Calculated properties

Formula & Symmetry & System & Functional & Remark & Result & experiment \\
\hline
trigonal HfSi$_{5}$C$_{6}$ & P3m1 & - & PET-OMat-S (machine-learned potential) & - & C$_{11}$ 365.9 GPa; C$_{12}$ 125.4 GPa; C$_{13}$ 60.64 GPa; C$_{33}$ 464.6 GPa; C$_{44}$ -1282 GPa & - \\
2H-SnS$_{2}$ & - & ε$_{biax}$ = +1.2% in the (0001) plane & SevenNet-0+D3(BJ) (machine-learned potential) & - & strain energy per atom 2.597 meV atom⁻¹; average of the two in-plane principal stresses (tension taken as positive) 1.509 GPa & - \\
trigonal GeC & P3m1 & - & r2SCAN & - & calculated VBM–CBM gap 2.4 eV & - \\
trigonal Ti$_{2}$CrN$_{3}$ & P$\bar{3}$m1 & - & MACE-MPA-0 (machine-learned potential) & - & B$_{0}$ 243 GPa & - \\
trigonal ordered TiSe$_{1.5}$Te$_{0.5}$ & P3m1 & (0001)-plane biaxial strain: +1%, cell clamped out of plane & PBE+D3(BJ) & - & N(E$_{F}$) 0.491 states/eV per atom; strain energy per atom 1.494 meV atom⁻¹; average of the two in-plane principal stresses (tension taken as positive) 1.246 GPa & - \\
monoclinic ordered GeS$_{0.5}$Se$_{0.5}$ & P2$_{1}$/m & - & PBE & - & calculated minimum direct band gap 1.059 eV & GeS0.5Se0.5 (alloy, Pnma): smallest direct gap = 1.38 eV (polarised absorption and photoreflectance) \\
K2Hg3Ge2S8 & C2 & - & rev-vdW-DF2 & - & calculated minimum direct band gap 1.990 eV & - \\
orthorhombic WTiV$_{2}$Si$_{4}$ & Pmm2 & - & MACE-MPA-0 (machine-learned potential) & doubtful: it relaxed to a cell whose proportions differ from the given one's by over 8%; without LO-TO splitting & highest-frequency Γ mode without LO–TO splitting 303 cm-1 & - \\
trigonal SnSi$_{2}$Ge$_{3}$ & P3m1 & uniaxial strain ε = -0.5% along [0001] & SevenNet-l3i5 (machine-learned potential) & - & lowest ω$_{opt}$(Γ) (< 0 if imaginary) 53.51 cm-1 & - \\
hexagonal LaGa$_{2}$ & P6/mmm & ε$_{biax}$ = +0.5% in the (0001) plane & PBEsol & doubtful & strain perpendicular to the (0001) plane -0.392 % & - \\
EuRu2GaAs & I4mm & - & PBE & - & maximum site-projected spin moment 6.474 Bohr magnetons & - \\
orthorhombic Cd$_{3}$AsP & Cmme & - & PBE & - & atomic volume 26 Å^3/atom & - \\
tetragonal SrSnTi$_{2}$O$_{6}$ & P4/mmm & at a pressure of 8 GPa & HSE06 & - & calculated minimum direct band gap 2.605 eV & - \\
fcc Cu & - & uniaxial strain ε = +0.8% along [110] & PBEsol & - & density of electronic states g(E) within roughly 0.2 eV on either side of the Fermi level 0.299 states/eV per atom; average Fermi velocity 10.86 10⁵ m/s; strain energy per atom 0.364 meV atom⁻¹; applied uniaxial stress (σ > 0 for tension) 1.231 GPa & - \\
rhombohedral MnZrO$_{3}$ & R$\bar{3}$ & uniaxial strain ε = -0.8% along [1$\bar{1}$00] & PBE & - & calculated VBM–CBM gap 2.0 eV & - \\
orthorhombic PbZrO$_{3}$ & Amm2 & ε$_{biax}$ = +2% in the (001) plane & PBE & - & atomic volume 15 Å^3/atom & unstrained PbZrO3 (Amm2): volume = 14.36 Å³/atom (diffraction) \\